{"formula": "scheelite-type CaMoO4", "sg": "I4_1/a", "case": "r2SCAN-optimized structure", "xc": "mTASK", "calculated bandgap energy [eV]": 4.5, "lab value": "band gap 3.87 eV (powder, optical band gap)"}
{"formula": "rhombohedral Bi2Te3", "xc": "r²SCAN", "remark": "the highest of several in any direction", "Γ-point LO phonon wavenumber [cm^-1]": 142}